crystal, space group, method, result, measured
EuSeO4, Cmcm, r2SCAN meta-GGA, local magnetic moment on Eu 6.72 μB, -
Tl3Co2Br8, P-1, r²SCAN+U+rVV10, local magnetic moment on Co 2.53 μB, -
KFeZrS3, Cmcm, r2SCAN meta-GGA, local magnetic moment on Fe 2.88 μB; local magnetic moment on Zr -0.18 μB, -
Na₂CaFeCl₆, P1, r²SCAN+U, local magnetic moment on Fe 3.63 μB, -
Y₂Zr₂GaSb, I4mm, r2SCAN meta-GGA, local magnetic moment on Zr 0.49 μB, -
Sc₆FeZn₅, Immm, r2SCAN meta-GGA, local magnetic moment on Fe 1.84 μB, -
Li₂Mg₃PuO₆, C2/m, r2SCAN meta-GGA, local magnetic moment on Pu 3.53 μB, -
Eu₂ScSbO₆, Fm3̄m, r2SCAN meta-GGA, local magnetic moment on Eu 6.87 μB, -
EuIrGeH, P4/nmm, r2SCAN meta-GGA, local magnetic moment on Eu 6.51 μB; local magnetic moment on Ir -0.03 μB, -
NbCo₁₀B₃, Fm3̄m, r2SCAN meta-GGA, local magnetic moment on Nb -0.23 μB; local magnetic moment on B -0.08 μB, -
MoFe₃, P4/mmm, r2SCAN meta-GGA, local magnetic moment on Mo -0.41 μB, -
Fe2Ir4GaAl, P4/mmm, r2SCAN meta-GGA, local magnetic moment on Ir 0.57 μB, -
Cu₃Mn₃Te₈, R3̄m, r2SCAN meta-GGA, local magnetic moment on Mn 3.84 μB, -
CsTiP2O7, P21/c, r²SCAN+U, local magnetic moment on Ti 0.72 μB, -
MnO₂ (manganese dioxide), P6₃mc, r²SCAN+U+rVV10, local magnetic moment on Mn 2.70 μB, MnO2 (P42/mnm): ordered moment = 2.34 μB (for Mn)
Fe₃Si (triiron silicide), P6₃/mmc, r2SCAN meta-GGA, local magnetic moment on Fe 2.51 μB; local magnetic moment on Si -0.16 μB, Fe3Si (Fm-3m): ordered moment = 1.2 μB (for Fe)